When tetragonal Ga6ZnMg [P4/mmm] is calculated with DFT-HSE06, the computed band gap is 0.00 eV.

When Sc3InN4 [Cmmm] is calculated with DFT-PBEsol, the volume is 11.5 Å³ per atom.

When hexagonal Sr3BAsO3 [P63/mmc] is calculated with SOGGA, the electron band mass is 0.24 m_0.

When monoclinic Ga2InAlN2As2 [Pm] (biaxial ε∥ = +1.5%, (001) plane) is calculated with PBEsol+D3(BJ), the N(E) within ~0.2 eV of EF is 0.025 states/eV per atom.

We ran DFT-HSE06 on tetragonal ZnAuAgGeTe4 [I-4] (remark: doubtful: it includes the strain energy of another functional's geometry) and found that its formation enthalpy is -0.25 eV atom⁻¹.

When trigonal Cd3Be3S5Se [P3m1] is calculated with MS2, the computed band gap is 1.67 eV.

When orthorhombic ZnIrNb [Cmcm] is calculated with DFT-PBEsol, the cell length a is 4.227 Å, the unit-cell edge length b is 8.645 Å, the c-axis lattice parameter is 5.079 Å, the ρ is 12.54 g/cc and the mean NN distance is 2.593 Å.

When monoclinic Ag2SiSe3 [P21/c] (uniaxial [010] strain of -3.6%) is calculated with DFT-HSE06 (remark: without LO-TO splitting), the highest-frequency Γ mode without LO–TO splitting is 473 1/cm.

When orthorhombic Ag2Mg2RbKTe4 [C222] is calculated with PBEsol+D3(BJ), the electron band mass is 0.16 m_0.

We ran PBEsol0 on ottemannite (Sn2S3) [Pnma] (+0.5% uniaxial strain along [010]) and found that its computed min. direct gap is 2.028 eV, its elastic strain energy is 0.140 meV per atom and its σ (uniaxial, tension positive) is 0.389 GPa.

When CaAl2Te4 [I422] is calculated with PET-OMAD-S (machine-learned potential), the volume is 30.3 Å³ per atom.

When tetragonal CdBeGe2P4 [I-4] is calculated with DFT-r2SCAN, the computed band gap is 1.25 eV.

We ran DFT-r2SCAN on monoclinic CdZn4S2Te3 [Cm] and found that its volume is 25.9 Å³ per atom.

When orthorhombic BaTiO3 (barium titanium oxide) [Amm2] is calculated with SG4, the volume is 12.7 Å³ per atom. In the lab, it shows a volume of 12.87 Å³/atom (diffraction).

When Ta2Fe3Mn [R-3m] is calculated with MACE-MPA-0 (machine-learned potential), the volume is 13.0 Å³ per atom.

When tetragonal Al4CuIr2Pt [P4mm] is calculated with HISS, the N(E) within ~0.2 eV of EF is 0.194 states/eV per atom.

We ran LAK on hexagonal ZrTa2N3 [P-62c] and found that its volume is 12.3 Å³ per atom.

We ran r2SCAN+D3(BJ) on MgVI4 [R-3m] (+2.4% uniaxial strain along [11-20]) and found that its net spin moment is 0.50 Bohr magnetons per atom.

We ran rev-vdW-DF2 on Ba10InGa [I4/mmm] and found that its N(E) within ~0.4 eV of EF is 1.323 states/eV per atom.

We ran mTASK on BaHBrCl [Pm] (-0.5% biaxial strain in the (001) plane) and found that its computed min. direct gap is 8.045 eV.

When Au2Ga [P63/mmc] is calculated with DFT-HSE06, the volume is 19.1 Å³ per atom. When Au2Ga (Cmc21) is measured, the volume is 16.81 Å³/atom (diffraction).

When rhombohedral CdSrAg2Cl6 [R3] is calculated with DFT-HSE06, the formation enthalpy is -1.40 eV atom⁻¹.

When L10 AuCu [P4/mmm] (+2% uniaxial strain along [110]) is calculated with EAM (force field) (remark: doubtful: it relaxed to a cell whose proportions differ from the given one's by over 8%), the wavenumber of the lowest-lying optical phonon at the Brillouin zone centre (negative if imaginary) is 141.3 1/cm.

When orthorhombic Zn4BeS4Se [Imm2] is calculated with DFT-r2SCAN, the formation enthalpy is -0.98 eV atom⁻¹.

We ran DFT-r2SCAN on Rb2TaMnF6 [Fm-3m] and found that its formation enthalpy is -2.64 eV atom⁻¹.

When monoclinic Mo2S2SeTe [Cm] (biaxial ε∥ = +1%, (100) plane) is calculated with rVV10, the computed band gap is 0.53 eV.

When trigonal Ag2LaSrSb2 [P-3m1] is calculated with DFT-PBEsol, the N(E) within ~0.2 eV of EF is 0.384 states/eV per atom.

When Hg3ZnS2Te2 [Pmm2] (+2.4% biaxial strain in the (001) plane) is calculated with Stillinger-Weber (force field), the wavenumber of the lowest-lying optical phonon at the Brillouin zone centre (negative if imaginary) is 41.61 1/cm.

We ran DFT (LDA) on rock-salt sodium bromide (uniaxial [110] strain of -1%) and found that its electron band mass is 0.29 m_0.

When monoclinic Ga2MgSe2Te2 [C2] (biaxial ε∥ = +1%, (100) plane) is calculated with DFT-PBEsol (remark: without LO-TO splitting), the highest-frequency Γ mode without LO–TO splitting is 262 1/cm.

We ran r2SCAN+D3(BJ) on triclinic TiZrHfTe3S3 [P1] and found that its formation enthalpy is -1.34 eV atom⁻¹.

When orthorhombic CuYSi [Cmcm] is calculated with DFT-r2SCAN, the N(E) within ~0.4 eV of EF is 0.404 states/eV per atom.